Simulation summary

Cd3Be4S6Se [R3m] / PBEsol / enthalpy of formation: -0.74 eV per atom
TiSiO4 [Cmmm, orthorhombic], pressurized to 15 GPa / PET-OMAD-S (machine-learned potential) / volume per atom: 8.6 A^3/atom
SrPdAuSiGe [C2, monoclinic] / r2SCAN+SOC / calculated E_g: 0.00 eV
VNi [P2_1/m, monoclinic], uniaxial [010] strain of -1.6% / HSE06 / volume per atom: 11.4 A^3/atom
chalcopyrite CuInTe2 / LDA / volume per atom: 29.3 A^3/atom [measured: volume 29.33 Å³/atom (diffraction)]
Sb6O8S [R-3, rhombohedral] / LDA / average electron effective mass: 0.77 mₑ
TiAu4 [I4/m, tetragonal] / HISS / mean density of states in a window of roughly ±0.4 eV centred on E_F: 0.425 states/eV per atom
MgZn3O4 [P3m1, trigonal], uniaxial [0001] strain of +1.5% / PBEsol / elastic strain energy: 0.880 meV per atom / σ (uniaxial, tension positive): 2.035 GPa
SnCl3Br [Pmn2_1, orthorhombic], pressurized to 3 GPa / revM11 / calculated E_g: 9.25 eV
Sc4RuCo [I422, tetragonal] / PET-OMat-S (machine-learned potential) / elastic stiffness constant C44: 9.99 GPa / isotropic Poisson ratio (VRH): 0.388 / longitudinal acoustic velocity (polycrystalline average): 4.858 km/s / v_t (polycrystal): 2.079 km/s / θ_D from the mean sound velocity: 260.3 K
Rb4BeAs2 [R-3m] / SevenNet-l3i5 (machine-learned potential) (remark: without LO-TO splitting) / maximum zone-center phonon frequency (no LO-TO splitting): 820 cm^-1
LiCaZn4Ga2Al2 [C222, orthorhombic] / MACE-MPA-0 (machine-learned potential) / bulk modulus: 54 GPa